Computed values

Formula & Symmetry & System & Functional & Remark & Highest phonon wavenumber at q = 0 (without LO–TO splitting) [1/cm] & observed \\
\hline
CuBaF₄ & P4/mbm & - & r2SCAN & without LO-TO splitting & 493 & - \\
CdI2-type silicon(IV) sulfide & - & - & rev-vdW-DF2 & without LO-TO splitting & 559 & SiS2 (bulk chain structure of edge-sharing tetrahedra, Ibam): highest zone-centre phonon = 630 cm⁻¹ (Raman) \\
FeCr₃Mo₂ & R-3m & under 4 GPa & PBEsol & without LO-TO splitting & 404 & - \\
LiNbO3-type magnesium metasilicate & - & - & rigid-ion Morse (force field) & without LO-TO splitting & 950 & MgSiO3 (R-3): highest zone-centre phonon = 802 cm⁻¹ (powder, 293 K, Raman spectroscopy) \\
CuGeNO & Pmmn & - & HSE06 & without LO-TO splitting & 912 & - \\
In2Al2PAs3 & R3m & +3.38% shear strain between [1-100] and [11-20] & PET-OMat-S+D3(BJ) (machine-learned potential) & without LO-TO splitting & 369 & - \\
AlInMn & P4₂/mmc & - & SevenNet-l3i5 (machine-learned potential) & not the ground state; without LO-TO splitting & 273 & - \\
Ca5VO6 & C2/m & -1% uniaxial strain along [010] & MACE-MPA-0 (machine-learned potential) & not the ground state; without LO-TO splitting & 438 & - \\
CdMgSeS & I4₁md & - & r2SCAN & without LO-TO splitting & 267 & - \\
BaSnF₆ (barium hexafluorostannate) & R-3m & - & r2SCAN+D3(BJ)-ATM & without LO-TO splitting & 589 & - \\
AgCsF₅ & C2/m & same cell size and shape as FrAgF₅ & PET-MAD-S 1.6 (machine-learned potential) & without LO-TO splitting & 596 & - \\
chalcopyrite cadmium tin diphosphide & I-42d & under +3% shear between [110] and [001] & PBEsol & without LO-TO splitting & 340 & - \\
NiCu₂Y₆Mg₃ & Cmmm & (010) in-plane biaxial strain of -1% & PBEsol & without LO-TO splitting & 227 & - \\
Sn2GeSi & P-4m2 & - & PBEsol & without LO-TO splitting & 329 & - \\
AlCuMg₂Se₄ & I-42m & - & PBEsol & without LO-TO splitting & 343 & - \\
Bi₆Cd₄O₁₃ & Amm2 & - & PBEsol & without LO-TO splitting & 646 & - \\
TiPdPb & F-43m & - & PET-OMAD-S (machine-learned potential) & without LO-TO splitting & 198 & - \\
Ga₃N₂P & P31m & - & r2SCAN & without LO-TO splitting & 642 & - \\
ScInSe2 & P63/mmc & -1% biaxial strain in the (0001) plane & HSE06 & without LO-TO splitting & 308 & - \\
Cu₂Mg₂Ba₃P₄ & P-3m1 & - & r2SCAN & without LO-TO splitting & 346 & - \\
Hg₄PbSeTe₄ & R3m & same cell size and shape as CdHg₄SeTe₄ & PET-OMAD-S (machine-learned potential) & without LO-TO splitting & 156 & - \\
La2ScInO & P4/mmm & - & PBEsol & without LO-TO splitting & 378 & - \\
Ga₃InN₃As & Cm & (010) in-plane biaxial strain of +2% & PET-OMat-S (machine-learned potential) & without LO-TO splitting & 551 & - \\
Al₂B₄N₃P₃ & C222 & +3% axial strain in the [100] direction & r2SCAN & without LO-TO splitting & 891 & - \\
AlHf₄P & I422 & - & PBEsol & without LO-TO splitting & 362 & - \\
PbS₂ (lead disulfide) & Fd-3m & same cell size and shape as SnS₂ & MACE-MPA-0 (machine-learned potential) & without LO-TO splitting & 270 & - \\
Al₂SiTe & I-42d & under +2.25% shear between [001] and [100] & HSE06 & without LO-TO splitting & 475 & - \\
Ru₅Ge & P2/m & +2% axial strain in the [010] direction & PBEsol & doubtful: it relaxed to a cell whose proportions differ from the given one's by over 8%; without LO-TO splitting & 246 & - \\
Ta₂N (tantalum heminitride) & P6₃/mmc & - & PBEsol & without LO-TO splitting & 594 & - \\
AlIn₃As₂P₂ & P3m1 & - & PET-OMat-S (machine-learned potential) & without LO-TO splitting & 344 & - \\
zinc-blende cobalt mononitride & - & -3% axial strain in the [110] direction & PET-OMAD-S (machine-learned potential) & without LO-TO splitting & 635 & - \\
NbNiCo4 & F-43m & on the lattice of NbIrCo4 & PET-OMat-S (machine-learned potential) & without LO-TO splitting & 352 & - \\